[PBE] Ge3N4 (I-43d), -2.25% biaxial strain in the (110) plane: mass density = 5.791 g/cm³, average nearest-neighbour interatomic distance = 1.842 Å, shortest bond length from Ge to its first coordination sphere = 1.840 Å, longest Ge bond length in the first coordination shell = 1.860 Å, out-of-plane strain ε_⊥ for the (110) orientation = 1.246 %; vs measured: unstrained Ge3N4 (rhombohedral, R-3): density = 5.25 g/cm³ (pycnometry)
[r2SCAN+rVV10] Mo4Se7Te (Pm), +4.5% biaxial strain in the (001) plane: electron band mass = 0.64 m_e
[HSE06] AgGaSSe (I212121): calculated E_g^dir = 1.625 eV; vs measured: AgGaSSe (alloy, I-42d): band gap = 2.33 eV (nanostructure, UV-vis absorption edge extrapolation)
[MACE-MPA-0 (machine-learned potential)] GeSi3 (P-4m2), +1.5% biaxial strain in the (100) plane: wavenumber of the lowest-lying optical phonon at the Brillouin zone centre (negative if imaginary) = 137.4 cm^-1
[LDA] BaBiO2Cl (Cmcm), biaxial ε_∥ = +2%, (001) plane: wavenumber of the lowest-lying optical phonon at the Brillouin zone centre (negative if imaginary) = 73.91 cm^-1
[PBEsol] Ti4Nb2CN5 (P-3m1), on the lattice of Hf4Nb2CN5: calculated band gap = 0.00 eV
[rVV10] BaNi2PAs (P4mm), ferromagnetic: maximum atom-resolved spin moment = 0.238 μB
[PBEsol] alpha-rhombohedral B, +3% axial strain along [1-100] at fixed cross-section: average nearest-neighbour interatomic distance = 1.728 Å, shortest bond length from B to its first coordination sphere = 1.673 Å, longest B bond length in the first coordination shell = 2.071 Å
[PBEsol] CrVCN (Cm) (remark: not the ground state): mean distance between the vanadium site and the 6 closest atoms = 2.045 Å
[GW (G0W0@LDA)] H (I4/mmm), -1.2% strain applied along the [001] axis: calculated E_g^dir = 15.20 eV; vs measured: H2 (solid, P63/mmc): optical gap = 10.9 eV (electronic excitation threshold at zero pressure)
[PBE] InGaSe3, ultrathin sheet, uniaxial strain of -1% in the sheet plane, transverse to the shortest primitive vector: average nearest-neighbour interatomic distance = 2.518 Å, separation of the outermost nuclei along the surface normal = 6.552 Å, shortest bond length from Ga to its first coordination sphere = 2.359 Å, longest Ga bond length in the first coordination shell = 2.545 Å, transverse in-plane strain ε_trans = 0.354 %
[PBEsol] CoNi2Cu2 (R-3m), biaxial ε_∥ = -1.5%, (0001) plane: V/N = 10.5 Å^3/atom
[PBEsol] GeSi2N4 (P21/m), biaxial ε_∥ = +1%, (010) plane: V/N = 11.3 Å^3/atom
[HSE06+D3(BJ)] SnGeSi2O8 (Pmmm): calculated band gap = 4.27 eV
[PBEsol] ordered Zn0.5Cd0.5Ga2O4 (F-43m), under 2.5 GPa pressure: calculated E_g^dir = 2.095 eV
[PBE0] B2AlP2As (P3m1), +1.2% uniaxial strain along [0001]: calculated band gap = 1.86 eV